Computed values

At the WC level, HfAgGa (Amm2) shows a density of states within about 0.4 eV of the Fermi level of 0.547 states/eV per atom.
At the optPBE-vdW level, CuPd₂Fe (P4/mmm) (-1.5% uniaxial strain along [001]) shows a volume of 13.9 Å³/atom.
At the r2SCAN level, Mg5S4Te (I-4) shows a density of 2.552 g/cm³, a mean distance to the nearest neighbour of 2.487 Å, a lattice constant a of 9.181 Å, a lattice constant c of 5.827 Å and a mean distance from Mg to its 4 nearest neighbours of 2.523 Å.
According to PBEsol, CdRbP (P6₃/mmc) (remark: doubtful: the gap is so narrow that the bands may be inverted) has a hole mass (harmonic mean over directions) of 0.068 m_e.
According to PBEsol, V₂ScYO₈ (I4̄) (-0.75% biaxial strain in the (001) plane) has a lowest optical phonon at the zone centre (negative if imaginary) of 151.6 cm⁻¹, a mean electronic relative permittivity of 5.598, a long-wavelength refractive index (mean over directions) of 2.366 and a birefringence (extraordinary less ordinary index) of -0.133.
According to MACE-MPA-0 (machine-learned potential), AlAu₂Pt (I4̄m2) has a lowest optical phonon at the zone centre (negative if imaginary) of 37.14 cm⁻¹.
According to PBEsol, RbBrCl₂ (R3̄m) has a volume of 29.7 Å³/atom.
At the SevenNet-l3i5 (machine-learned potential) level, TaInF₆ (Fm3̄m) shows an elastic constant C11 of 38.96 GPa, an elastic constant C12 of 7.92 GPa and an elastic constant C44 of 0.13 GPa.
According to r2SCAN, CsLiCuAgBr4 (C2) has a volume of 32.5 Å³/atom.
According to r2SCAN, Ta9Sn2Pb (C2/m) has a volume of 18.7 Å³/atom.
At the PET-OMat-S (machine-learned potential) level, ordered Mg₀.₄Cd₀.₂Zn₀.₄Te (Imm2) shows a shear modulus (Hill average) of 15.45 GPa, a Young's modulus (Hill average) of 40.70 GPa, a Poisson's ratio (Hill average) of 0.318, a longitudinal speed of sound in a polycrystal of 3.506 km/s, a transverse speed of sound in a polycrystal of 1.813 km/s and an elastic Debye temperature of 188.7 K.
At the PBEsol level, BiAgCs₂Br₆ double perovskite (at 2 GPa) shows a mean electron mass of 0.27 m_e.
According to r2SCAN, K2GeBr4 (C2/m) (+1% biaxial strain in the (001) plane) has a lowest optical phonon at the zone centre (negative if imaginary) of -77.02 cm⁻¹, a mean electronic relative permittivity of 3.689 and a long-wavelength refractive index (mean over directions) of 1.921.
According to PBEsol, Hf₄BN₃ (Pm3̄m) has an electron-phonon coupling constant λ of 0.513 and an electrons' mean free path at 300 K of 7.502 nm.
At the HSE06 level, InNaRb₂Cl₆ (Fm3̄m) shows a calculated smallest direct gap of 4.613 eV and a median energy of the optical transitions of 11.08 eV.
According to r2SCAN, FeBaO₃ (Pm3̄m) (-1.5% biaxial strain in the (001) plane) has a volume of 12.1 Å³/atom. In the lab, unstrained FeBaO3 (R3m) shows a volume of 13.08 Å³/atom (293 K, diffraction).
According to PBEsol, Al₂SSeTe (Cm) has a volume of 25.9 Å³/atom.
According to r2SCAN, ZnPt₃CaSr (R3m) (+0.75% uniaxial strain along [1-100]) has a density of states within about 0.2 eV of the Fermi level of 0.279 states/eV per atom, an energy relative to the unstrained cell of 0.521 meV/atom and a uniaxial stress, positive in tension of 1.159 GPa.
At the PBEsol level, In₂Pd (P4/mmm) shows a volume of 20.8 Å³/atom.
At the rev-vdW-DF2 level, Ni₄Nb (I4/m) shows a volume of 11.9 Å³/atom.
According to DD-RSH-CAM, ordered KCd₀.₅Zn₀.₅F₃ (Fm3̄m) has a calculated band gap of 9.90 eV.
According to GW (G₀W₀@PBE), PbSr₃O₄ (Amm2) has a calculated band gap of 2.70 eV.
According to sX-LDA, InNa₃P₂ (Ibam) has a calculated smallest direct gap of 1.015 eV. Experimentally, InNa3P2 (P21/c) has a band gap of 1.37 eV (powder, UV-Vis reflectance).
At the r2SCAN+D4 level, Ag₄NaCl₅ (I4/mmm) (+1.5% uniaxial strain along [001]) shows a volume of 21.2 Å³/atom.